crystal	space group	system	functional	result	measured
Zn$_3$Se$_2$Cl$_2$	P$\bar{4}$m2	-	a calculation of effective masses (r2SCAN on HSE06's structure, without spin-orbit coupling)	m*$_{DOS}$,e 0.24 m_e; DOS effective mass m$_d$* for holes 4.48 m_e; mean hole effective mass m$_h$* 0.91 m_e; minimum energy separation to the next conduction band for states near the CBM 1.16 eV; lightest principal electron mass 0.23 m_e; m*$_e$ along the heaviest axis 0.28 m_e	-
CuScTe2	P3m1	temperature: 900, bands: hse06, carriers: electrons, doping: 19	AMSET without the carriers' screening of phonons (r2SCAN's bands fitted to HSE06's, with spin-orbit coupling)	electron mobility at 900 K (AMSET) 11 cm2/V·s; μ$_e$ (AMSET, 900 K, second-best axis) 15 cm2/V·s; ratio of POP to total scattering rate for electrons in the pristine crystal at T = 900 K 91 %; 1/τ$_{POP}$ (electrons, pure crystal, 900 K) 172.2 per ps; μ$_n$ from AMSET at 900 K and 10¹⁹ electrons/cm³ 11 cm2/V·s; electrical conductivity at an electron concentration of 10¹⁹ cm⁻³ and 900 K (AMSET) 19 S/cm	-
TiZrZn$_2$N$_4$	Pc	-	DFT (r2SCAN)	calculated bandgap 1.9 eV	-
perovskite lanthanum titanium trioxide	Pnma	-	DFT (r2SCAN)	density 6.24 g/cm^3; energy relative to competing phases -19 meV/atom; D(E$_F$) 0.10 per eV per atom	-
B1 magnesium telluride	-	temperature: 600, bands: hse06, carriers: electrons, doping: 19	AMSET without the carriers' screening of phonons (r2SCAN's bands fitted to HSE06's, with spin-orbit coupling)	AMSET-predicted Seebeck coefficient α at 600 K for 10¹⁹ cm⁻³ electron doping -292 μV K⁻¹; peak n-type thermoelectric power factor S²σ at 600 K from AMSET 9.9 μW/(cm K²); maximum n-type power factor along the best axis at 600 K (AMSET) 9.9 μW/(cm K²); n-type power factor anisotropy at 600 K (AMSET, best-axis peak over worst-axis value at the same doping) 1.0; maximum figure of merit zT under electron doping at 600 K using an assumed lattice thermal conductivity 0.41	-
WHfC$_2$	R$\bar{3}$m	-	DFT (r2SCAN)	density 14.25 g/cm^3; energy relative to competing phases 126 meV/atom; cohesive energy 7.92 eV per atom; D(E$_F$) 0.26 per eV per atom	-
sellaite (magnesium fluoride)	-	-	r2SCAN+rVV10	volume 11 Å3/atom	volume = 10.87 Å³/atom (diffraction)
ZrMn$_3$Rb$_4$O$_2$F$_{10}$	P4/mmm	-	r2SCAN+rVV10	bulk elastic modulus 88 GPa	-